First-principles data

compound & space group & system & functional & atomic volume [Å³ per atom] & observed \\
\hline
GaBAs$_{2}$ & R3m, rhombohedral & under biaxial strain of +2% in the (10$\bar{1}$0) plane & PBE+D3 & 19.0 & - \\
InScN2 & P3m1 & - & DFT-LDA & 14.4 & - \\
GaVS$_{2}$Se$_{2}$ & Pm, monoclinic & - & PBE+D3(BJ) & 19.5 & - \\
Ga5AlN6 & Cm & -2.4% uniaxial strain along [010] & DFT (PBE) & 11.4 & - \\
LaPbAlTiO$_{6}$ & F$\bar{4}$3m, cubic & +2% uniaxial deformation along [001] & MACE-MPA-0+D3(BJ) (machine-learned potential) & 11.7 & - \\
ε-Ti2N & P42/mnm & +0.5% biaxial strain in the (001) plane & GFN1-xTB (tight binding) & 12.4 & unstrained Ti2N (P42/mnm): volume 12.37 Å³/atom (diffraction) \\
Cu2CdPbTe4 & I-42m & - & PET-OMat-S (machine-learned potential) & 31.9 & - \\
wurtzite indium monophosphide & P6$_{3}$mc, hexagonal & - & r2SCAN+D3(BJ) & 25.4 & InP (F-43m): volume 25.03 Å³/atom (diffraction) \\
Ru$_{4}$Pt$_{2}$NiAl$_{7}$ & P4mm, tetragonal & -2.4% uniaxial deformation along [110] & r2SCAN meta-GGA & 13.2 & - \\
Li4PdCdIn2 & R3m & - & DFT (PBE) & 17.9 & - \\
PtNi$_{6}$ & C2/m, monoclinic & non-spin-polarized & DFT-LDA & 10.8 & - \\
NbWCN & Pmm2, orthorhombic & under biaxial strain of -3% in the (010) plane & DFT (PBEsol) & 10.1 & - \\
TaSi3C4 & P3m1 & - & r2SCAN meta-GGA & 11.3 & - \\
MnP-type nickel monosilicide & Pnma, orthorhombic & at p = 2.5 GPa & PET-MAD-S 1.6 (machine-learned potential) & 11.8 & NiSi (Pnma) at ambient pressure: volume 12.15 Å³/atom (diffraction) \\
trigonal VReS3Te & P3m1, #156 & - & PBE+D3(BJ) & 17.6 & - \\
Mn$_{2}$Fe$_{5}$ & R$\bar{3}$m, rhombohedral & +4.5% uniaxial deformation along [0001] & MEAM (force field) & 12.2 & - \\
Mo2RhNiAl4 & R-3m & at 4 GPa & DFT-LDA & 13.1 & - \\
SiGe & I$\bar{4}$m2, tetragonal & under biaxial strain of -1.6% in the (001) plane & DFT (PBEsol) & 20.9 & - \\
FeRuSe$_{2}$Te$_{2}$ & P2/m & +1% (100) biaxial strain & PET-OMat-S (machine-learned potential) & 20.3 & - \\
BaSrZrPbO$_{6}$ & Pmmm, orthorhombic & - & DFT (PBEsol) & 14.9 & - \\
MnPtNi6 & Fm-3m & +1.5% uniaxial strain along [001] & SevenNet-l3i5 (machine-learned potential) & 11.7 & - \\
Fe$_{3}$RhCo$_{2}$ & Pmma, orthorhombic & -0.8% uniaxial deformation along [001] & DFT (PBE) & 12.2 & - \\
In2GaP2Sb & P3m1 & - & DFT (PBE) & 27.7 & - \\
YCo$_{2}$Ge$_{2}$ & I4/mmm, tetragonal & - & DFT-LDA & 15.0 & - \\